DFT results

Compound  Space group  System  lab value  Functional  Remark  Result
TiCoAl$_2$  #225  at a pressure of 4.5 GPa  -  DFT (r2SCAN)  doubtful  magnetic moment 0.4 μ_B/atom
TiO$_2$(B)  #12  (001) plane strained biaxially by -0.8%  unstrained TiO2 (P42/mnm): volume 10.39 Å³/atom (300 K, diffraction)  PET-OMat-S (machine-learned potential)  -  cell volume per atom 12 Å³ per atom